crystal & space group & system & experimental value & method & remark & result \\
\hline
PbTi$_2$SnO$_6$ & Fm$\bar{3}$m & pressure: 8 GPa & - & DFT (LDA) & - & calculated minimum direct band gap 1.190 eV \\
CdZrF$_6$ & P$\bar{3}$1c & -0.5% (0001) biaxial strain & - & CAM-B3LYP & - & calculated minimum direct band gap 11.36 eV \\
RuCo$_2$IrRh$_2$Al$_6$ & Pmm2 & Pmm2 ordering, 33% unlike pairs & - & DFT-PBEsol & - & density of states N(E) averaged over approximately E$_F$ ± 0.4 eV 0.301 states/eV per atom \\
Sn4H8N2S2 & C2/c & -1% biaxial strain in the (001) plane & - & DSH & - & calculated minimum direct band gap 3.645 eV \\
TaW4MoP6 & P3m1 & - & - & PET-MAD-S 1.6 (machine-learned potential) & without LO-TO splitting & highest optical phonon frequency at Γ 514 cm-1 \\
HfNbCSi & R3m & - & - & MACE-MPA-0 (machine-learned potential) & - & formation energy -0.62 eV per atom \\
GeCl$_3$F$_3$Si & C2/m & - & - & rVV10 & - & calculated bandgap energy 4.28 eV \\
Nb5Pd2 & I4/mmm & - & - & MACE-MPA-0 (machine-learned potential) & - & volume 17.3 A^3/atom \\
NaHoO$_2$ & R$\bar{3}$m & - & - & DFT-PBEsol & - & Hill shear modulus 55.15 GPa; Young's modulus E in the Hill approximation 136.6 GPa; elastic stiffness constant C$_{11}$ 223.4 GPa; elastic stiffness constant C$_{12}$ 60.18 GPa; elastic stiffness constant C$_{13}$ 33.79 GPa; elastic stiffness constant C$_{33}$ 122.8 GPa \\
TaTiMn$_4$B$_2$ & Amm2 & ε_[100] = +2.4%, uniaxial & - & DFT-r2SCAN & doubtful & density of states N(E) averaged over approximately E$_F$ ± 0.2 eV 0.586 states/eV per atom; spin polarization ratio near the Fermi energy -0.79 %; max. atomic spin moment m$_s$ 2.629 μ_B; strain energy E$_s$ 5.823 meV atom⁻¹; uniaxial tensile stress (negative in compression) 6.625 GPa \\
Mg3Y4Ga & P4/mmm & +1.5% biaxial strain in the (001) plane & - & v2-sregTM & - & calculated bandgap energy 0.00 eV \\
U$_3$Si & I4/mmm & - & U3Si (Pm-3m): volume 20.52 Å³/atom (diffraction) & r2SCAN-L & - & volume 19.4 A^3/atom \\
Al$_7$N$_2$P$_2$As$_3$ & Cm & - & - & RS-DDH & - & calculated minimum direct band gap 1.643 eV \\
C$_{10}$H$_8$I$_2$N$_2$Pt & C2/c & - & - & HSE03 & - & calculated bandgap energy 2.28 eV \\
AlB2-type CrB$_2$ & - & - & ordered moment 0.5 μB (hexagonal C32 (AlB2-type), single crystal, for Cr, neutron scattering) & TM & - & density of states N(E) averaged over approximately E$_F$ ± 0.2 eV 0.649 states/eV per atom; mean Fermi velocity ⟨v$_F$⟩ 3.157 10⁵ m/s; spin polarization ratio near the Fermi energy 49.06 %; max. atomic spin moment m$_s$ 1.521 μ_B \\
Cs$_2$SnBrI$_3$ & I4mm & - & - & DFT-PBEsol & - & volume 49.5 A^3/atom \\